Simulation summary

DFT-r2SCAN run on orthorhombic WPt5 (Cmmm) finished: plasma frequency = 3.98 eV, rms Fermi velocity = 3.39 ×10⁵ m/s, resistivity times mean free path = 11.8 ×10⁻¹⁶ Ω m², lowest plasma frequency = 3.38 eV, highest plasma frequency = 4.39 eV, resistivity times mean free path along best axis = 9.63 ×10⁻¹⁶ Ω m²
r2SCAN+U+rVV10 run on CuCo2Br6 (C2/c) finished: net magnetic moment = 0.0 μB/atom
r2SCAN+U+rVV10 run on triclinic K2PbCoCl6 (P-1) finished: electron mass (at 19° from the normal to the ac plane) = 9.1 m_e, electron mass (at 8° from [101]) = 21 m_e
DFT-r2SCAN run on orthorhombic Sc5Rh6In (Cmmm) finished: resistivity times mean free path along worst axis = 29.8 ×10⁻¹⁶ Ω m²
DFT-r2SCAN run on NbVCP (P63mc) finished: states at the Fermi level per eV per atom of its element (Nb 4d) = 0.44, states at the Fermi level per eV per atom of its element (V 3d) = 0.92, states at the Fermi level per eV per atom of its element (C 2p) = 0.077, states at the Fermi level per eV per atom of its element (P 3p) = 0.11
r2SCAN+rVV10 shifted to the HSE06 gap run on Na3LaNd2Te6 (C2/m) (remark: 4f levels left out) finished: calculated onset above band gap = 0.86 eV, onset of direct absorption at 10 per μm = 2.75 eV, direct absorption at 589 nm = 0.00 per μm, efficiency of an ideal solar cell 0.5 μm thick by direct absorption = 6.0 %
DFT-r2SCAN run on orthorhombic Zr2TaRu3 (Cmmm) finished: absorption of a small sphere in water (400 to 700 nm) = 9.2 μm²/μm³, absorption of a small sphere in water (700 to 1350 nm) = 5.6 μm²/μm³
r2SCAN+rVV10 run on tetragonal CsAl(NH2)4 (P4/n) finished: quadrupole coupling size (Al) = 3.14 MHz, highest NQR line (Al) = 0.943 MHz, field gradient Vzz (N) = -6.97 ×10²¹ V/m², field gradient's asymmetry (N) = 0.74, quadrupole coupling size (N) = 3.45 MHz, highest NQR line (N) = 3.22 MHz
DFT-r2SCAN run on rhombohedral SrSc3(BO3)4 (R32) finished: mean Bader basin volume (Sr) = 16.7 Å³, mean Bader basin volume (Sc) = 8.4 Å³, mean Bader basin volume (B) = 1.5 Å³, mean Bader basin volume (O) = 14.8 Å³
DFT-r2SCAN run on Gd2S3-type Sc2O3 (Pnma) finished: hydrostatic bulk modulus = 175 GPa; vs lab value: Sc2O3 (Ia-3): bulk modulus 188 GPa (isothermal)
r2SCAN+rVV10 run on rhombohedral K3Ce3MgS8 (R-3m) finished: electrons per atom (filled shells, K 3p) = 6.0, band centre from the Fermi level (filled shells, K 3p) = -13.75 eV, electrons per atom (filled shells, Ce 5d) = 2.0, electrons per atom (filled shells, Ce 4f) = 1.0, band centre from the Fermi level (filled shells, Ce 4f) = -1.22 eV, electrons per atom (filled shells, S 3p) = 4.8
DFT-HSE06 run on orthorhombic aluminium tantalate (AlTaO4) (Cmmm) finished: calculated band gap = 3.5 eV